[DFT (r2SCAN)] CoAuSb2 (space group P-3m1): V/N = 19.9 Å^3/atom
[hybrid DFT (HSE06)] Cs2HgF4 (space group I4/mmm): computed direct band gap = 5.25 eV, volumetric mass density = 5.62 g/cm^3, E_hull (compound itself excluded from the hull) = -10 meV/atom
[DFT (r2SCAN)] Rh5Pt3Ge4 (space group #6): formation energy from the elements = -0.44 eV atom⁻¹
[vdW-DF-cx] TlBi2O4Br (space group #123): V/N = 17.3 Å^3/atom
[r2SCAN+rVV10] CsInTe2 (space group #140): volumetric mass density = 5.38 g/cm^3, E_hull (compound itself excluded from the hull) = -72 meV/atom, E_coh = 3.03 eV atom⁻¹
[DFT (r2SCAN)] CsFe4Sb12 (space group Im-3): magnetic moment = 0.00 Bohr magnetons per atom
[DFT (r2SCAN)] Sc2AlSi2 (space group #127): bulk modulus B = 108 GPa
[hybrid DFT (HSE06)] CsCuF4 (space group #189): formation energy from the elements = -2.04 eV atom⁻¹
[r2SCAN+rVV10] RbBeP (space group #31): bulk modulus B = 30 GPa
[hybrid DFT (HSE06)] ordered Mg0.8Cd0.2Te (space group #160): computed direct band gap = 2.53 eV
[DFT (r2SCAN)] K2MgC4 (space group #224): formation energy from the elements = 0.21 eV atom⁻¹
[DFT (r2SCAN)] TiHgB (space group P-3m1): volumetric mass density = 10.15 g/cm^3, E_hull (compound itself excluded from the hull) = 12 meV/atom, E_coh = 4.36 eV atom⁻¹, electronic density of states at the Fermi level N(EF) = 0.22 per eV per atom
[DFT (r2SCAN)] LuMgNi2P2 (space group #194): volumetric mass density = 6.95 g/cm^3, E_hull (compound itself excluded from the hull) = 2 meV/atom, E_coh = 4.68 eV atom⁻¹, electronic density of states at the Fermi level N(EF) = 0.36 per eV per atom
[hybrid DFT (HSE06)] K2PdC2 (space group #164): computed direct band gap = 2.29 eV; vs expt.: smallest direct gap 2.55 eV (powder, diffuse reflectance)
[r2SCANh] NaSbTe2 (space group #166): computed electronic band gap = 1.30 eV; vs expt.: NaSbTe2 (alloy, Fm-3m): band gap 0.47 eV
[r2SCAN+rVV10] Cs2Mn3Te4 (space group #72): formation energy from the elements = -0.95 eV atom⁻¹
[DFT (r2SCAN)] Sr2LaRuO6 (space group #4): maximum local magnetic moment = 1.58 μB, magnetic polarization J = 0.00 T, magnetic energy difference ΔE = E_other − EFM (lowest-energy other order) = -10 meV per magnetic atom
[hybrid DFT (HSE06)] Sr2CaI6 (space group #136): computed electronic band gap = 4.67 eV
[DFT (r2SCAN)] KLiGa2H8 (space group R-3): magnetic moment = 0.00 Bohr magnetons per atom
[PBEsol+DMFT at 600 K, paramagnetic] perovskite yttrium chromite: maximum instantaneous local moment along a single axis (DMFT) = 3.03 μB, maximum single-axis long-lived local moment of the paramagnetic phase from DMFT = 2.9 μB, paramagnetic bandgap Eg calculated with DMFT = 2.6 eV
[r2SCAN+rVV10] CaBi2Cl2 (space group P-3m1): formation energy from the elements = -1.62 eV atom⁻¹
[DFT (r2SCAN)] NASICON-type sodium zirconium arsenate: V/N = 15.7 Å^3/atom; vs expt.: volume 15.52 Å³/atom (diffraction)
[DFT (PBEsol)] Cs2ThF6 (space group #12): magnetic moment = 0.00 Bohr magnetons per atom
[r2SCAN+U] LiCaCrF6 (space group P-31c) (remark: the magnetic order is undecided): maximum local magnetic moment = 2.41 μB, magnetic polarization J = 0.32 T, magnetic energy difference ΔE = E_other − EFM (lowest-energy other order) = 0.0 meV per magnetic atom